DFT results

Compound & Space group & Case & Functional & Remark & Result & experiment \\
\hline
ZrSc2Pt3Zn3 & Amm2 & - & LDA & - & volume per atom 16.5 Å³ per atom & - \\
ordered HgSe0.375S0.125Te0.5 & C2, no. 5 & - & LDA & - & volume per atom 30.4 Å³ per atom & - \\
Ru2CoNi2Al5 & P4mm, no. 99 & - & MACE-MPA-0 (machine-learned potential) & - & lowest zone-center optical phonon frequency (negative if imaginary) 79.67 cm⁻¹ & - \\
Hf3S3Se2Te & - & neutral tellurium-on-sulfur antisite in a sheet, 36-atom supercell & HSE & doubtful & electron affinity (EA) 4.80 eV & - \\
Co2Pt & - & (110) film, about 7 Å thick ({100} on the underlying cubic axes), with Rh for the outermost Co & BEEF-vdW & - & work function Φ 5.41 eV & - \\
triclinic copper tungstate & - & - & SCAN+rVV10 & not the ground state & largest on-site spin moment 0.711 μB & ordered moment 0.67 μB (triclinic cuproscheelite, for Cu) \\
Ca2HgI4 & R-3m, no. 166 & isolated sheet, 2 layers thick & rVV10 & - & valence band maximum below the vacuum level 6.18 eV & - \\
Ag2CuAl & P4mm & Sn substituting for Al, 1 in 8 & r²SCAN & - & substitution energy 1.08 eV & - \\
SrMg2Zn2 & I4/mmm, no. 139 & neutral zinc-site vacancy, relative to the pure elements, supercell of 25 atoms & GGA-PBEsol & - & ΔEf 0.78 eV & - \\
Fe5CoPt4 & Pmmm, no. 47 & - & GGA-PBEsol & - & net magnetic moment μ 1.69 Bohr magnetons per atom & - \\
TaNb2Mo5 & I4/mmm & - & GGA-PBEsol & - & compression modulus 247 GPa & - \\
AgP2VS6 & - & Zn substituting for P in a sheet, 1 in 4 & HSE & not the ground state & unit-cell parameter a 6.037 Å; b-axis lattice constant 10.86 Å; out-of-plane distance between the outermost atoms 4.347 Å; doped-site bond distance d_avg, averaged over the 4 nearest neighbours 2.338 Å; areal strain based on area per atom 2.054 % & - \\